With LDA, we obtain for GeSi5 (I-4m2) (-2.25% (001) biaxial strain) a lowest optical phonon frequency at Γ (imaginary shown as negative) of 104.2 cm⁻¹. With PBEsol, we obtain for InGa4N4Sb (R3m) a density of electronic states g(E) within roughly 0.2 eV on either side of the Fermi level of 0.109 states/eV per atom. Calculations on Sr2RuBiO6 (P4/mmm) with SevenNet-l3i5 (machine-learned potential) (remark: without LO-TO splitting) yield a highest-frequency Γ mode without LO–TO splitting of 670 cm⁻¹. Calculations on ordered ZnSe0.75Te0.25 (Cm) (+2% [010] uniaxial strain) with rVV10 yield a calculated minimum direct band gap of 0.634 eV. With PET-OMAD-S (machine-learned potential), we obtain for B20 CoSi (P2_13) a lowest optical phonon frequency at Γ (imaginary shown as negative) of 184.7 cm⁻¹. With PBE, we obtain for ordered Ga0.5Al1.5O3 (R3) (+6.75% shear deformation between [1-100] and [11-20]) an E_strain of 17.32 meV per atom and a τ of 9.025 GPa. With PET-OMAD-S (machine-learned potential), we obtain for ordered Ga0.5In0.5 (R-3m) (remark: doubtful: it relaxed to a cell whose proportions differ from the given one's by over 8%) a cell volume per atom of 22.1 Å³/atom. Calculations on HfZr3Nb2N6 (P3m1) (-0.5% biaxial strain in the (0001) plane) with PET-OMat-S (machine-learned potential) yield a cell volume per atom of 11.6 Å³/atom. With PBEsol, we obtain for ordered In0.2Al0.2Ga0.6Sb (Pm) (+2% [001] uniaxial strain) a maximum distance from Sb to its first-shell neighbors of 2.837 Å and a mean lateral strain ε_lat of -0.439 %. Calculations on BaHfO2S (P4/mmm) (at 3 GPa) with GW (G0W0@PBEsol) yield a calculated band gap of 3.29 eV. Calculations on ordered Zr0.4Ti0.6N (R-3m) (-1% (0001) biaxial strain) with PBE yield a density of electronic states g(E) within roughly 0.2 eV on either side of the Fermi level of 0.407 states/eV per atom, an E_strain of 3.120 meV per atom and an average of the two in-plane principal stresses (tension taken as positive) of -4.539 GPa. With r2SCAN, we obtain for ordered Ga0.5Al0.5N (P3m1) a lowest optical phonon frequency at Γ (imaginary shown as negative) of 121.3 cm⁻¹, an average high-frequency dielectric constant of 4.761, an orientationally averaged refractive index in the long-wavelength limit of 2.182 and a refractive index difference n_e − n_o of 0.033. In the lab, Ga0.5Al0.5N (alloy, P63mc) shows an electronic permittivity of 4.4 (film, in the basal plane, infrared ellipsometry). With revPBE+D3(BJ)-ATM, we obtain for h-ScN (P6_3/mmc) (-2% [0001] uniaxial strain) an E_strain of 5.999 meV per atom and an applied uniaxial stress (σ > 0 for tension) of -7.552 GPa. With PBE+D3(BJ), we obtain for PtSeTe (P3m1) a cell volume per atom of 21.8 Å³/atom. With r2SCAN, we obtain for a sheet of SiTe2 a density of electronic states g(E) within roughly 0.2 eV on either side of the Fermi level of 0.429 states/eV per atom. Calculations on Ag5In3Sb4 (Pmm2) with r2SCAN yield a calculated band gap of 0.00 eV. With PBE, we obtain for Sn4PbGe3 (P3m1) a cell volume per atom of 32.2 Å³/atom. Calculations on ordered Sc0.5In0.5N (Pmn2_1) (+2.4% [001] uniaxial strain) with r2SCAN+D3(BJ) yield a CBM effective mass of 0.34 m_0. Calculations on Sr2TiSnO6 (I4/m) (+0.8% [100] uniaxial strain) with PBEsol (remark: without LO-TO splitting) yield a highest-frequency Γ mode without LO–TO splitting of 783 cm⁻¹. With PET-OMat-S (machine-learned potential), we obtain for YNi3 (Pm-3m) a lowest optical phonon frequency at Γ (imaginary shown as negative) of 96.12 cm⁻¹. With SCAN, we obtain for NaCl-type CsF a cell volume per atom of 26.9 Å³/atom. Experiment gives it a volume of 27.11 Å³/atom (diffraction). Calculations on K2ZrO3 (Pnma) with LDA yield a hole effective mass (harmonic mean over directions) of 2.421 m_0. Calculations on ordered Mg0.5Cd0.5Ga2O4 (F-43m) (-1% [110] uniaxial strain) with AM05 yield a CBM effective mass of 0.24 m_0. Calculations on LaVZn2 (P4/mmm) with RPBE (remark: not the ground state) yield an average band velocity magnitude at E_F of 2.422 10⁵ m/s, a spin polarisation near the Fermi level of -1.76 % and a highest spin magnetic moment among all atomic sites of 1.639 μB.